Computed values

We ran GGA-PBE on Li2TaNbO6 (R-3) (-1.5% uniaxial strain along [11-20]) and found that its volume is 11 Å³/atom.
When ordered Si0.875Ge0.125 (P-43m) is calculated with SevenNet-l3i5 (machine-learned potential), the shear modulus (Hill average) is 46.38 GPa, the Young's modulus (Hill average) is 118.7 GPa, the elastic constant C11 is 138.2 GPa, the elastic constant C12 is 65.42 GPa and the elastic constant C44 is 54.57 GPa.
We ran HSE06@PBE on MgSnO2 (P4mm) and found that its calculated band gap is 2.5 eV.
We ran DFT-LDA on PtPb2 (P-3m1) and found that its bulk modulus is 62 GPa.
Measurements on unstrained BaTiS3 (P63/mmc) find a volume of 22.92 Å³/atom (diffraction). We ran GGA-PBE on BaNiO3-type BaTiS3 (+0.5% uniaxial strain along [1-100]) and found that its volume is 24 Å³/atom.
When GaAlAsSb (R3m) (+1.5% uniaxial strain along [0001]) is calculated with PET-OMAD-S (machine-learned potential), the energy relative to the unstrained cell is 1.730 meV/atom and the uniaxial stress, positive in tension is 1.443 GPa.
When hexagonal Ag2O (P-3m1) is calculated with RPBE, the density of states within about 0.2 eV of the Fermi level is 0.697 states/eV per atom and the mean Fermi velocity is 3.089 10⁵ m/s.
When Ta2N2PBr (Pc) is calculated with PBE+D3(BJ), the density of states within about 0.4 eV of the Fermi level is 0.382 states/eV per atom.